Q: What does PBEsol+DMFT give for Cu<sub>2</sub>MnS<sub>3</sub>SeSi [Cm] (at the lattice parameters of Cu<sub>2</sub>CdSiS<sub>3</sub>Se)?
A: The calculated band gap is 1.9 eV.

Task: estimate the r2SCAN meta-GGA result for Ba4Ta2O9 [P63/m] (+2.4% uniaxial strain along [1-100]).
Answer: mean transverse strain -0.872 %

Task: estimate the mBEEF result for Ag<sub>4</sub>In<sub>2</sub>SbSn [Pm].
Answer: density of states within about 0.2 eV of the Fermi level 0.367 states/eV per atom

In experiments on FeLaO3 (Pnma), the ordered moment is 4.6 μB (for Fe).
Task: estimate the HSE06 hybrid DFT result for FeLaO<sub>3</sub> [R-3c] (udud magnetic order).
Answer: largest spin moment on one atom 3.877 μB

Q: What does r2SCAN meta-GGA give for palmierite-type Ba<sub>3</sub>Nb<sub>2</sub>O<sub>8</sub> (biaxially strained by +1% in the (0001) plane)?
A: The mean electron effective mass is 0.45 electron masses.

Q: What does r2SCAN meta-GGA give for HgPbSe<sub>6</sub>Sn<sub>4</sub> [P2/m] (biaxially strained by +2% in the (010) plane)?
A: The lattice constant a is 7.505 Å, the lattice constant b is 4.170 Å, the lattice constant c is 10.59 Å, the density is 6.798 g/cm³, the mean distance to the nearest neighbour is 2.946 Å and the shortest distance from Pb to its first shell of neighbours is 3.043 Å.

Q: What does DFT-LDA give for AlCuIr<sub>2</sub> [P4/mmm]?
A: The calculated band gap is 0.0 eV.

As measured, MgO (Fm-3m) has a volume of 9.33 Å³/atom (diffraction).
Q: What does rigid-ion Morse (force field) give for MgO [R3m]?
A: The volume is 12 Å³ per atom.

Task: estimate the GGA-PBEsol result for Cd<sub>4</sub>HgTe<sub>6</sub>Zn [P3m1].
Answer: volume 33 Å³ per atom

When Au (Fm-3m) is measured, the volume is 16.96 Å³/atom (diffraction).
Task: estimate the DFT-LDA result for Au [I4/mmm].
Answer: volume 17 Å³ per atom

Task: estimate the HISS result for C<sub>34</sub>H<sub>20</sub>F<sub>4</sub>O<sub>2</sub> [P-1] (external pressure of 6 GPa).
Answer: calculated smallest direct gap 1.619 eV

Q: What does SCAN+rVV10 give for TiV2SSe5 [P3m1]?
A: The density of states within about 0.2 eV of the Fermi level is 0.425 states/eV per atom, the spin polarisation near the Fermi level is 71.52 % and the largest spin moment on one atom is 1.363 μB.

Task: estimate the HSE06+D3(BJ) result for C<sub>26</sub>H<sub>12</sub>S<sub>8</sub> [P-1] (external pressure of 1 GPa).
Answer: calculated band gap 1.9 eV

Task: estimate the PBEsol+SOC result for AgFePt<sub>2</sub> [P4/mmm] (at the lattice parameters of FePt<sub>2</sub>Zn).
Answer: net magnetic moment 0.9 μB per atom

Task: estimate the rVV10 result for Pb3GeSe4 [Pm] (Pm order).
Answer: volume 31 Å³ per atom

Q: What does GGA-PBEsol give for Na2LiFeH6 [Fm-3m]?
A: The density of states within about 0.2 eV of the Fermi level is 0.679 states/eV per atom, the spin polarisation near the Fermi level is -100 %, the shear modulus (Hill average) is 34.39 GPa, the Young's modulus (Hill average) is 81.25 GPa, the elastic constant C11 is 81.46 GPa and the elastic constant C12 is 22.96 GPa.

Task: estimate the PBEsol+DMFT result for Cl<sub>5</sub>STl<sub>2</sub>V [I4mm] (biaxially strained by +1% in the (001) plane).
Answer: largest lasting moment of a d shell in the paramagnet 0.036 μB and largest instantaneous moment of a d shell 1.625 μB

Task: estimate the PET-OMat-S (machine-learned potential) result for AlCo<sub>4</sub>GeMn<sub>2</sub> [P4/mmm] (uniaxial strain ∥ [001]: +1.5%).
Answer: energy relative to the unstrained cell 1.410 meV/atom and uniaxial stress, positive in tension 2.610 GPa

Task: estimate the TM result for Au<sub>5</sub>Zn [P-62m].
Answer: density of states within about 0.2 eV of the Fermi level 0.276 states/eV per atom

Q: What does GGA-PBEsol give for Ge<sub>6</sub>K [Cmcm]?
A: The density of states within about 0.4 eV of the Fermi level is 0.321 states/eV per atom.

Task: estimate the HSE06 hybrid DFT result for Al<sub>2</sub>S<sub>2</sub>Se<sub>3</sub> [Cm].
Answer: calculated smallest direct gap 2.978 eV, shear modulus (Hill average) 20.40 GPa, Young's modulus (Hill average) 43.41 GPa, Poisson's ratio (Hill average) 0.064, longitudinal speed of sound in a polycrystal 3.537 km/s and transverse speed of sound in a polycrystal 2.414 km/s

Q: What does DFT-LDA give for InMgNiRh [F-43m]?
A: The volume is 14 Å³ per atom.

Task: estimate the GGA-PBEsol result for TaPd7 [Fm-3m].
Answer: formation energy -0.3 eV per atom

Experiment gives unstrained Ba2In2O5 (Ima2) a volume of 16.97 Å³/atom (diffraction).
Task: estimate the PET-OMat-S (machine-learned potential) result for orthorhombic Ba<sub>2</sub>In<sub>2</sub>O<sub>5</sub> (biaxially strained by -1% in the (001) plane).
Answer: volume 18 Å³ per atom

Q: What does GGA-PBEsol give for BaCaTaNbO6 [F-43m]?
A: The density of states within about 0.2 eV of the Fermi level is 0.252 states/eV per atom.

Task: estimate the PET-OMAD-S (machine-learned potential) result for Al<sub>4</sub>NbTa<sub>2</sub>W<sub>2</sub> [C2/m] (remark: without LO-TO splitting).
Answer: highest zone-center phonon frequency 359 cm⁻¹

Q: What does GGA-PBEsol give for CdNa<sub>2</sub>S<sub>3</sub>SeSi [P2]?
A: The volume is 21 Å³ per atom.

In experiments on C28H24N2O4S4 (P-1), the volume is 10.78 Å³/atom (296 K, diffraction).
Q: What does rVV10 give for C<sub>28</sub>H<sub>24</sub>N<sub>2</sub>O<sub>4</sub>S<sub>4</sub> [P-1]?
A: The volume is 10 Å³ per atom.

Q: What does GGA-PBEsol give for F<sub>5</sub>FrKMn [Pmmm]?
A: The bulk modulus is 23 GPa.

Q: What does HSE06 hybrid DFT give for CdPb<sub>2</sub>Se<sub>4</sub>Zn [Pm]?
A: The lattice constant a is 6.630 Å, the lattice constant b is 4.216 Å, the lattice constant c is 9.194 Å, the density is 5.869 g/cm³, the mean distance to the nearest neighbour is 2.613 Å and the β of the conventional cell is 90.56 °.

Task: estimate the r2SCAN+rVV10 result for C<sub>6</sub>H<sub>14</sub>Fe<sub>2</sub>N<sub>4</sub>O<sub>4</sub>Se<sub>2</sub> [P-1].
Answer: hole mass (harmonic mean over directions) 2.115 m_e

Task: estimate the SevenNet-0 (machine-learned potential) result for Ni<sub>3</sub>RuY<sub>4</sub> [I4/mmm] (ε<sub>biax</sub> = +1.5% in the (001) plane, all other strains zero).
Answer: energy relative to the unstrained cell 5.906 meV/atom and mean in-plane stress, positive in tension 3.136 GPa